DFT results

| compound | symmetry | case | theory | remark | result | experiment |
|---|---|---|---|---|---|---|
| ordered K$_{0.5}$Rb$_{0.5}$H | P4/mmm | Cs substitutional on K (Cs$_{\mathrm{K}}$), 1/8 substitution | PBE0@PBE | - | calculated max. energy gap near E$_F$ 4.354 eV; calculated HOMO-LUMO gap 4.354 eV | - |
| Ga$_2$AlN$_3$ | Imm2 | - | PBE0+D3(BJ) | - | calculated max. energy gap near E$_F$ 4.486 eV; calculated HOMO-LUMO gap 4.486 eV | Ga2AlN3 (alloy, P63mc): band gap 4.09 eV (film, photoluminescence peak) |
| O3-NaRhO2 | R-3m | Pt substituting for Rh, under +0.75% of biaxial strain in the (0001) plane, 1 in 7 | BLYP | - | calculated max. energy gap near E$_F$ 1.086 eV; calculated HOMO-LUMO gap 0.000 eV | undoped NaRhO2 (R-3m): band gap 1.8 eV (298 K, UV-vis diffuse reflectance) |
| Al$_6$PAs$_4$Sb | P3m1 | - | HSE06@PBE | - | calculated max. energy gap near E$_F$ 1.107 eV; calculated HOMO-LUMO gap 1.107 eV | - |
| diamond cubic Si | Fd-3m | Sb substituting for Si, 1 in 32 | GGA-PBE | - | calculated max. energy gap near E$_F$ 0.547 eV; calculated HOMO-LUMO gap 0.000 eV | undoped Si (diamond, Fd-3m): band gap 1.14 eV |
| indium gallium zinc oxide | R3m | Cd substitutional on Zn (Cd$_{\mathrm{Zn}}$), 1/7 substitution | PW91 | - | calculated max. energy gap near E$_F$ 1.034 eV; calculated HOMO-LUMO gap 1.034 eV | undoped InGaZnO4 (R-3m): band gap 3.5 eV (single crystal) |
| ScInAl$_2$N$_4$ | I-4 | Y substitutional on Sc (Y$_{\mathrm{Sc}}$), 1/4 substitution | r2SCANh | - | calculated max. energy gap near E$_F$ 3.390 eV; calculated HOMO-LUMO gap 3.390 eV | - |
| Mg$_2$SnS$_3$ | Immm | - | HSE | - | calculated max. energy gap near E$_F$ 1.638 eV; calculated HOMO-LUMO gap 1.638 eV | - |
| YPaO$_4$ | I4$_1$/amd | - | r2SCAN+rVV10 | - | calculated max. energy gap near E$_F$ 3.310 eV; calculated HOMO-LUMO gap 3.310 eV | - |
| InGa$_5$N$_6$ | P3m1 | Hg substitutional on Ga (Hg$_{\mathrm{Ga}}$) (site 1 of 5), 1/15 substitution | LDA | - | calculated max. energy gap near E$_F$ 0.699 eV; calculated HOMO-LUMO gap 0.000 eV | - |
| YSc4N5 | C2/m | - | PBE0 | - | calculated max. energy gap near E$_F$ 1.675 eV; calculated HOMO-LUMO gap 1.675 eV | - |
| Lu$_2$CdS$_4$ | I4$_1$/amd | - | GGA-PBEsol | - | calculated max. energy gap near E$_F$ 1.059 eV; calculated HOMO-LUMO gap 1.059 eV | Lu2CdS4 (Fd-3m): band gap 2.5 eV (powder, 300 K, optical) |
| Zn$_6$S$_5$Se | P3m1 | In substitutional on Zn (In$_{\mathrm{Zn}}$) (site 5 of 6), 1/18 substitution | GGA-PBEsol | doubtful: the moment doesn't fit the electron count, so bands are partly filled on this k-mesh | calculated max. energy gap near E$_F$ 1.192 eV; calculated HOMO-LUMO gap 0.000 eV | - |
| anatase-type tin(IV) oxide | I4$_1$/amd | neutral Li in an interstitial position (Li$_{\mathrm{i}}$), supercell size: 30 atoms | GGA-PBEsol | - | calculated max. energy gap near E$_F$ 0.934 eV; calculated HOMO-LUMO gap 0.000 eV | SnO2 (P42/mnm): band gap 3.5 eV (n-type electrode) |
| ordered CdS$_{0.75}$Se$_{0.25}$ | P3m1 | - | PBE0@PBE | - | calculated max. energy gap near E$_F$ 2.394 eV; calculated HOMO-LUMO gap 2.394 eV | - |
| h-ScN | P63/mmc | - | AM05 | - | calculated max. energy gap near E$_F$ 0.350 eV; calculated HOMO-LUMO gap 0.350 eV | ScN (Fm-3m): band gap 0.9 eV |
| Mg$_2$SnSiO$_6$ | R3 | - | r²SCAN | - | calculated max. energy gap near E$_F$ 4.403 eV; calculated HOMO-LUMO gap 4.403 eV | - |
| half-Heusler ScNiSb | F-43m | Pt substituting for Ni, 1 in 16 | HSE | - | calculated max. energy gap near E$_F$ 0.387 eV; calculated HOMO-LUMO gap 0.387 eV | undoped ScNiSb (F-43m): band gap 0.38 eV (Arrhenius fit of resistivity) |
| YScAl$_2$N$_4$ | R-3m | C substitutional on N (C$_{\mathrm{N}}$) (next to 3 Al and 3 Y), 1/16 substitution | HSE | - | calculated max. energy gap near E$_F$ 1.284 eV; calculated HOMO-LUMO gap 0.000 eV | - |
| Na2AgCuO4 | P-1 | - | SCAN | - | calculated max. energy gap near E$_F$ 0.893 eV; calculated HOMO-LUMO gap 0.893 eV | - |
| Mo2S3Se | Pmm2 | neutral Se interstitial, 24-atom cell | GGA-PBE | - | calculated max. energy gap near E$_F$ 0.282 eV; calculated HOMO-LUMO gap 0.282 eV | Mo2S3Se (alloy, P63/mmc): optical gap 1.79 eV (1 layer, photoluminescence) |
| Zn$_3$S$_2$Se | Imm2 | Cd substitutional on Zn (Cd$_{\mathrm{Zn}}$) (next to 2 S and 2 Se), 1/15 substitution | HSE06@PBE | - | calculated max. energy gap near E$_F$ 2.757 eV; calculated HOMO-LUMO gap 2.757 eV | - |
| ordered Hf$_{0.5}$Ti$_{0.5}$O$_2$ | Pmn2$_1$ | - | HSE | - | calculated max. energy gap near E$_F$ 4.976 eV; calculated HOMO-LUMO gap 4.976 eV | Hf0.5Ti0.5O2 (orthorhombic, Pbcn): optical gap 3.42 eV (film, annealed, indirect allowed transition, XPS Hf:Ti 0.38:0.62, optical absorption) |
| Pb$_3$ZrTi$_2$O$_9$ | Pm | neutral Pb-site vacancy (V$_{\mathrm{Pb}}$) (6-fold site), supercell size: 30 atoms | PBE0 | doubtful | calculated max. energy gap near E$_F$ 2.541 eV | - |